Computed values

PET-OMAD-S (machine-learned potential) predicts that Rb2Sn2H5Br in P4/mmm, No. 123 (at 3 GPa) has an average volume per atom of 18.6 A^3/atom.
PET-MAD-S 1.6+D3(BJ) (machine-learned potential) predicts that ScAl2F9 in P4/mmm has an average volume per atom of 13.3 A^3/atom.
GGA-PBEsol gives cubic perovskite BaZrO3 an average volume per atom of 14.7 A^3/atom. When it is measured, the volume is 14.73 Å³/atom (diffraction).
r²SCAN+rVV10 gives 1T-HfSe2 in P-3m1, No. 164 an average volume per atom of 25.2 A^3/atom.
DFT-LDA gives AlB3N2As2 in Pmm2, No. 25 an average volume per atom of 13.0 A^3/atom.
GGA-PBEsol predicts that fcc Co (spins ferromagnetic) has an average volume per atom of 10.4 A^3/atom. In experiments on Co (Fm-3m), the volume is 11.13 Å³/atom (diffraction).
GGA-PBEsol predicts that RuNiGe4 (ruthenium nickel germanide) in R-3m, No. 166 (+2% biaxial strain in the (11-20) plane) has an average volume per atom of 16.1 A^3/atom.
vdW-DF-cx predicts that CdHgSSe in R3m (-4.5% biaxial strain in the (0001) plane) has an average volume per atom of 25.5 A^3/atom.
MACE-MPA-0 (machine-learned potential) predicts that LN-type ZnTiO3 has an average volume per atom of 10.7 A^3/atom.
SevenNet-l3i5 (machine-learned potential) gives Y2MnCoO6 (yttrium manganese cobalt oxide) in P-6m2, No. 187 (-2% biaxial strain in the (11-20) plane) (remark: not the ground state) an average volume per atom of 12.6 A^3/atom.
MACE-MPA-0 (machine-learned potential) predicts that PdFe3 intermetallic in Cmmm, No. 65 has an average volume per atom of 13.1 A^3/atom. When PdFe3 (Pm-3m) is measured, the volume is 13.91 Å³/atom (diffraction).
BLYP gives AgAlC2O6 in R-3 an average volume per atom of 11.1 A^3/atom.
PET-MAD-S 1.6 (machine-learned potential) gives Cu3In2AlO6 in C2/m an average volume per atom of 12.3 A^3/atom.
GGA-PBEsol predicts that YAlO3 in R32 (-2% uniaxial strain along [0001]) has an average volume per atom of 11.2 A^3/atom. As measured, unstrained YAlO3 (P63/mmc) has a volume of 12.34 Å³/atom (diffraction).
GGA-PBE predicts that B2NAs in R3m, No. 160 has an average volume per atom of 10.0 A^3/atom.
optB86b-vdW gives ZrN (zirconium nitride) in P63/mmc, No. 194 (started as P63/mmc) an average volume per atom of 12.0 A^3/atom. Experiment gives ZrN (Fm-3m) a volume of 11.99 Å³/atom (diffraction).
MACE-MPA-0 (machine-learned potential) predicts that ZrTi4N5 in I4/m has an average volume per atom of 10.2 A^3/atom.
GGA-PBEsol gives LaYO3 in P3m1 (at 2.5 GPa) an average volume per atom of 14.4 A^3/atom.
PBEsol+D3(BJ) gives I-AuBr in I41/amd an average volume per atom of 25.3 A^3/atom. Experiment gives it a volume of 27.85 Å³/atom (diffraction).
GGA-PBEsol gives RuRhGa2 intermetallic in P4/mmm, No. 123 an average volume per atom of 13.3 A^3/atom.
BLYP+D3 gives NaMg4LaAs4 (sodium magnesium lanthanum arsenide) in P2/m, No. 10 an average volume per atom of 23.7 A^3/atom.
GGA-PBE gives MgSnN2 (magnesium tin nitride) in R3m, No. 160 (at 10 GPa) an average volume per atom of 13.4 A^3/atom.
r²SCAN gives Hg3S2Te in P3m1 an average volume per atom of 29.0 A^3/atom.
GGA-PBEsol predicts that cubic SrNbO3 has an average volume per atom of 13.0 A^3/atom. As measured, SrNbO3 (Pnma) has a volume of 13.07 Å³/atom (diffraction).